DFT results

Compound	Space group	Case	Theory	Volume [Å³ per atom]	experimental value
breithauptite (NiSb)	P63/mmc, no. 194	-	r2SCAN	17.1	volume 17.28 Å³/atom (diffraction)
Nb2W3	Fmmm	+1.5% biaxial strain in the (001) plane	PBEsol	16.5	-
α-AlC2Ti3	-	-	PBEsol	12.4	-
Pb2TiRuO6	Pmm2	-0.8% biaxial strain in the (001) plane	MACE-MPA-0 (machine-learned potential)	12.7	-
Ba2O6SbTa	Fm-3m, no. 225	at 5 gigapascals	SevenNet-l3i5 (machine-learned potential)	15.3	-
CoCuSi4	R-3m, no. 166	-	PBE	14.0	-
K6ZnSe4	P63mc	-	PBE	33.4	-
matlockite (PbFCl)	P4/nmm	-	r2SCAN	20.4	volume 20.32 Å³/atom (diffraction)
ordered MgSe0.25Te0.75	P3m1, no. 156	-	PBE	32.5	-
Ba4O15PbSn5	P4/mmm, no. 123	-	r2SCAN	14.0	-
AsBrSn2	Amm2, no. 38	at 2 gigapascals	LDA	24.4	-
S5Ta2	I4/mmm, no. 139	at 3 gigapascals	MACE-MPA-0 (machine-learned potential)	33.0	-
rocksalt PbTe	Fm-3m, no. 225	at 0.5 gigapascals	PET-OMAD-S (machine-learned potential)	33.0	PbTe (Fm-3m) at ambient pressure: volume 33.61 Å³/atom (298 K, diffraction)
AsIn2N	Pmn21, no. 31	ε_biax = +3.6% in the (001) plane	PBE+D3(BJ)	22.6	-
ScCuS2	P3m1	-2.4% uniaxial strain along [0001]	PBEsol	17.4	unstrained ScCuS2 (P3m1): volume 18.40 Å³/atom (diffraction)
AsCd2Cl	R-3m, no. 166	at 2 gigapascals	PBE	23.6	-
Ti3MoSi3Ge	Pm	-2% uniaxial strain along [100]	r2SCAN	14.6	-
AuIn3Ni4	P-6m2, no. 187	-	PET-OMat-S (machine-learned potential)	17.5	-
Ag9BiIn2	P2/m, no. 10	-	r2SCAN	19.1	-
CLi4O6Sn	C2, no. 5	at 16 gigapascals	r2SCAN	8.9	-
CoNiPt2	Cm, no. 8	uniaxial [100] strain of -0.5%	PBEsol	12.9	-
GaLiP2Sr	I-4m2, no. 119	uniaxial [110] strain of -1%	PBEsol	19.1	-
ordered In0.5Ga0.5P0.5As0.5	P3m1, no. 156	uniaxial [0001] strain of -1%	PBEsol	23.9	-
As2MoNb	Pmm2, no. 25	ε_biax = +3% in the (010) plane	PET-OMAD-S (machine-learned potential)	17.0	-